We ran HSE on Y2MnNi4P3 [P-4m2] and found that its density of states within about 0.2 eV of the Fermi level is 0.324 states/eV per atom, its spin polarisation near the Fermi level is -0.96 % and its largest spin moment on one atom is 3.888 μB. We ran SOGGA on Al3FeZr2 [R-3m] (parallel spin alignment) and found that its net magnetic moment is 0.26 μB per atom. When Co3CuNi4 [P4/mmm] is calculated with MACE-MPA-0 (machine-learned potential), the volume is 11.1 Å³ per atom. When La4IrRh3Au2 [Cm] (+0.75% uniaxial strain along [100]) is calculated with r²SCAN, the longest distance from La to its first shell of neighbours is 3.483 Å and the mean transverse strain is -0.264 %. We ran HSE on Mo2NiW2 [P1] and found that its density of states within about 0.2 eV of the Fermi level is 0.529 states/eV per atom. When KBr3 [R-3m] is calculated with GGA-PBEsol, the theoretical smallest direct gap is 2.345 eV. We ran GGA-PBEsol on Fe3Ni6PdPt2 [Pmm2] (pressurized to 7.5 GPa) and found that its lattice constant a is 3.577 Å, its lattice constant b is 3.611 Å, its lattice constant c is 10.71 Å, its density is 12.20 g/cm³, its mean distance to the nearest neighbour is 2.490 Å and its shortest distance from Pt to its first shell of neighbours is 2.528 Å. When Mg2MoO5 [Cmcm] is calculated with PET-OMat-S (machine-learned potential) (remark: without LO-TO splitting), the highest zone-center phonon frequency is 807 cm⁻¹. We ran r2SCAN+rVV10 on Pd6SbTe2 [I4mm] (pressurized to 10 GPa) and found that its density of states within about 0.2 eV of the Fermi level is 0.532 states/eV per atom. When GeSi4 [I41/amd] is calculated with r²SCAN, the lattice constant a is 3.878 Å, the lattice constant c is 27.41 Å, the density is 2.981 g/cm³ and the mean distance to the nearest neighbour is 2.367 Å. When Li2MgS4Si [I-4] ((001) plane strained biaxially by +1%) is calculated with HSE, the volume is 20.4 Å³ per atom. We ran revM11 on C10H6F6N2O2 [P-1] (pressurized to 2 GPa) and found that its theoretical band gap is 9.03 eV. We ran PET-OMat-S+D3(BJ) (machine-learned potential) on C4H12F4O2Se2Sn2 [P-1] (pressurized to 1.5 GPa) and found that its lowest optical phonon at the zone centre (negative if imaginary) is 54.99 cm⁻¹. We ran PET-MAD-S 1.6+D3(BJ) (machine-learned potential) on Ga7NP6 [I-4m2] and found that its formation energy is -0.45 eV per atom. When AlB2-type NbB2 [P6/mmm] (+2.4% biaxial strain in the (10-10) plane) is calculated with MACE-MPA-0 (machine-learned potential), the volume is 9.9 Å³ per atom. We ran MACE-MPA-0 (machine-learned potential) on Cs2LaInI6 [P4/mmm] and found that its lowest optical phonon at the zone centre (negative if imaginary) is -25.50 cm⁻¹. We ran SCAN+rVV10 on BiGaO6Te [P312] and found that its mean electron effective mass is 0.49 electron masses. When Fe2InTi [P4/mmm] is calculated with GGA-PBEsol, the lattice constant a is 4.151 Å, the lattice constant c is 3.133 Å, the density is 8.441 g/cm³ and the mean distance to the nearest neighbour is 2.600 Å. When CuMnRbTe2 [I-4m2] (uniaxial [001] strain of +2.4%) is calculated with HSE12s, the largest spin moment on one atom is 4.541 μB. When S3Se5Ti3V [P3m1] (with the lattice vectors of Mo3VS3Se5) is calculated with r2SCAN+D3(BJ), the net magnetic moment is 0.08 μB per atom. We ran HISS on ε-cobalt metal [P4132] ((001) plane strained biaxially by -2.4%) and found that its theoretical band gap is 0.00 eV. Experiment gives unstrained Co (P63/mmc) a band gap of 0 eV (a metal, no gap). When COSe [R3m] (+4.5% biaxial strain in the (10-10) plane) is calculated with SevenNet-l3i5+D3(BJ) (machine-learned potential), the energy relative to the unstrained cell is 2.476 meV/atom and the mean in-plane stress, positive in tension is 0.215 GPa. When Al3Co2Ni3 [Pm] is calculated with GGA-PBEsol, the volume is 11.4 Å³ per atom. When Al2Mo3 [P4/mbm] (pressurized to 10 GPa) is calculated with r²SCAN, the lattice constant a is 6.646 Å, the lattice constant c is 3.291 Å, the density is 7.810 g/cm³, the mean distance to the nearest neighbour is 2.493 Å and the mean distance from the Mo site to its first shell of neighbours is 2.751 Å.